Computed values

Calculations on SnGeSi2O8 in Pmmm with GGA-PBEsol yield a transverse acoustic velocity vT in polycrystalline form of 4.975 km/s and a Debye characteristic temperature from elastic data of 780.6 K. With optB88-vdW, we obtain for ordered SnSi1.5Ge0.5C2 in R3m (at a pressure of 3 GPa) a cell volume per atom of 14.7 Å³ per atom. With mBJ, we obtain for Ba3HfO9Ti2 in P4/mmm (remark: doubtful) a reciprocal of the direction-averaged inverse hole effective mass of 1.504 m_e. Calculations on rock-salt silver chloride in Fm-3m (under +3% shear between [001] and [110]) with HSE06@PBE yield a calculated lowest direct band-gap energy E_dir of 4.466 eV. Experimentally, unstrained AgCl (Fm-3m) has a smallest direct gap of 5.15 eV (single crystal, direct transition at zone centre). With AM05, we obtain for hafnium germanate in I-4m2 (at a pressure of 6 GPa) a lowest zone-centre optic mode frequency (negative when imaginary) of 150.9 1/cm. Calculations on B20 CoSi in P213 with PET-OMAD-S (machine-learned potential) yield an incompressibility of 226 GPa. When it is measured, the bulk modulus is 207 GPa. With PBE+D3(BJ), we obtain for PtBi2 in I4/mmm a cell volume per atom of 24.2 Å³ per atom. Experiment gives PtBi2 (Pa-3) a volume of 25.09 Å³/atom (diffraction). With r2SCAN+rVV10, we obtain for γ-germanium telluride in Pnma (remark: doubtful: it includes the strain energy of another functional's geometry) a formation energy per atom of -0.02 eV atom⁻¹. In experiments on GeTe (R3m), the formation enthalpy is -49.6 kJ/mol, or -0.257 eV per atom (at 298 K). With MACE-MPA-0 (machine-learned potential), we obtain for cubic Li3Bi in Fm-3m a lowest zone-centre optic mode frequency (negative when imaginary) of 173.3 1/cm. Calculations on HgS6Zn5 in P3m1 with Stillinger-Weber (force field) yield an incompressibility of 78 GPa. Calculations on a sheet of SnWO3 with GGA-PBEsol yield a calculated band gap of 0.00 eV. Calculations on open-framework silicon (Si24) (-2.25% isotropic strain within the (001) plane) with GGA-PBE yield a lowest zone-centre optic mode frequency (negative when imaginary) of 56.41 1/cm. Calculations on C2SiTi in R3m with GGA-PBEsol (remark: without LO-TO splitting) yield a top zone-centre optical mode of 753 1/cm. Calculations on ordered MgS0.25Se0.25Te0.5 in Aem2 with LDA (remark: doubtful) yield a reciprocal of the direction-averaged inverse hole effective mass of 0.661 m_e. With GGA-PBEsol, we obtain for ordered Sn0.2Si0.8C in R3m (+1.5% [11-20] uniaxial strain) a calculated band gap of 0.88 eV. With PW91, we obtain for ordered In0.5Al0.5P in Pmn2_1 a calculated lowest direct band-gap energy E_dir of 1.564 eV. In experiments on In0.5Al0.5P (alloy, F-43m), the smallest direct gap is 2.69 eV (film, 5 K). Calculations on As2GaIn4N3 in R3m with LAK yield an average DOS within approximately ±0.2 eV of the Fermi level of 0.079 states/eV per atom. With GGA-PBEsol, we obtain for CHf2Ta in Imm2 a calculated band gap of 0.00 eV. With AM05, we obtain for B4As3Sb in Cm (-3% biaxial strain in the (001) plane) a strain energy Es of 26.32 meV per atom and a mean biaxial stress (tension positive) of -9.930 GPa. With PBE+D3(BJ), we obtain for SmSI-type hafnium nitride chloride (+1% isotropic strain within the (0001) plane) a lowest zone-centre optic mode frequency (negative when imaginary) of 107.5 1/cm, a mean high-frequency relative permittivity of 5.129, an orientationally averaged refractive index in the long-wavelength limit of 2.265 and a ne − no of -0.359. Calculations on MoSTe in R3m with optB88-vdW yield a cell volume per atom of 22.0 Å³ per atom. Calculations on AgCd2Mg in Fm-3m with LDA yield an average DOS within approximately ±0.2 eV of the Fermi level of 0.231 states/eV per atom and a Fermi velocity averaged over the Fermi surface of 13.47 10⁵ m/s. Calculations on bcc molybdenum with GGA-PBE yield an average DOS within approximately ±0.2 eV of the Fermi level of 0.625 states/eV per atom, a Fermi velocity averaged over the Fermi surface of 7.845 10⁵ m/s, a Hill shear modulus of 119.0 GPa, a Young's modulus (Voigt–Reuss–Hill average) of 310.2 GPa, a c11 of 465.7 GPa and a c12 of 161.3 GPa. Measurements on it find a shear modulus of 123 GPa (isotropic-solid value), a Young's modulus of 324 GPa (bcc), a C11 of 460 GPa (bcc, single crystal, 298 K) and a C12 of 174 GPa (cubic, single crystal). Calculations on MoNb2O8V in Pm (-1% [100] uniaxial strain) with MACE-MPA-0 (machine-learned potential) (remark: doubtful: it relaxed to a cell whose proportions differ from the given one's by over 8%) yield a strain energy Es of 0.329 meV per atom and a longitudinal stress in uniaxial tension (+) or compression (−) of -0.865 GPa. Calculations on Re2WTiTe8 in Pm (at 1 GPa) with PBE+D3(BJ) yield a maximum first-shell W–neighbour separation r_max of 2.888 Å and a (V − V0)/V0 of -1.926 %. Calculations on cubic magnesium stannide with WC yield a polycrystalline longitudinal sound velocity of 4.763 km/s, a transverse acoustic velocity vT in polycrystalline form of 2.805 km/s and a Debye characteristic temperature from elastic data of 314.4 K. As measured, Mg2Sn (Fm-3m) has a Debye temperature of 340 K (from elastic constants, from measured elastic constants). With LDA, we obtain for LiC in I41/acd a calculated band gap of 3.22 eV. Calculations on MoNTi in I-4m2 (+0.8% isotropic strain within the (001) plane) with GGA-PBE yield a cell volume per atom of 12.2 Å³ per atom. Calculations on C4CrTi6Zr in P-6m2 with GGA-PBE yield a formation energy per atom of -0.57 eV atom⁻¹. Calculations on O6Pb2TaZr in P4/mmm with MACE-MPA-0 (machine-learned potential) yield a formation energy per atom of -2.39 eV atom⁻¹. Calculations on Si2Sn in I4/mmm (-2.25% isotropic strain within the (110) plane) with GFN1-xTB (tight binding) yield a cell volume per atom of 16.3 Å³ per atom. Calculations on Ruddlesden-Popper O4Sr2Zr in I4/mmm (at a pressure of 12 GPa) with GGA-PBE (remark: doubtful) yield a me* of 0.49 m_e.